[DFT-PBEsol] magnesium zirconate in P4mm, tetragonal: enthalpy of formation = -2.8 eV atom⁻¹
[AM05] TaWMo2Si8 in I-4m2: cell volume per atom = 13 A^3/atom
[rSCAN] Ba2ZrTiO6 in Fm-3m (remark: doubtful: it includes the strain energy of another functional's geometry): enthalpy of formation = -3.5 eV atom⁻¹
[r2SCAN+rVV10] SnCdO2 in P4/nmm, tetragonal, pressurized to 1.5 GPa: cell volume per atom = 15 A^3/atom
[DFT-PBE] LaY4As5 in R-3m: enthalpy of formation = -1.6 eV atom⁻¹
[PET-OMat-S+D3(BJ) (machine-learned potential)] AlB5N3Sb3 in C2, monoclinic (remark: without LO-TO splitting): ω_max(Γ) = 1245 cm-1
[rigid-ion Morse (force field)] α-magnesium orthosilicate, -3% [100] uniaxial strain: E(ε) − E(0) = 4.474 meV per atom, uniaxial stress σ (positive in tension) = -4.591 GPa
[optB88-vdW] iridium: cell volume per atom = 15 A^3/atom [measured: volume 14.15 Å³/atom (diffraction)]
[PBE0@PBE] TaLaBa2O6 in R-3, rhombohedral, pressurized to 4 GPa: calculated Eg^dir = 6.335 eV
[DFT-PBE] ZrZn3 in Fm-3m: cell volume per atom = 16 A^3/atom
[DFT-HSE06] SnGe4Si in Imm2, orthorhombic, +1% (001) biaxial strain: calculated band gap = 0.4 eV
[DFT (LDA)] ZnN4H8Br2 in C2/m, monoclinic, +2% (001) biaxial strain: effective mass of electrons = 0.57 m_e
[SevenNet-l3i5 (machine-learned potential)] Pt9Al2Ge in P-3m1: enthalpy of formation = -0.6 eV atom⁻¹
[DFT-PBEsol] Pb2SbTaO6 in Amm2: cell volume per atom = 15 A^3/atom
[MS2] tetrataenite (FeNi) (remark: doubtful: it includes the strain energy of another functional's geometry): energy per atom referenced to the P4mm structure = -46.44 meV per atom
[DFT-r2SCAN] TiFeLa2O6 in P4/mmm, tetragonal (remark: doubtful): net magnetization = 0.4 μB/atom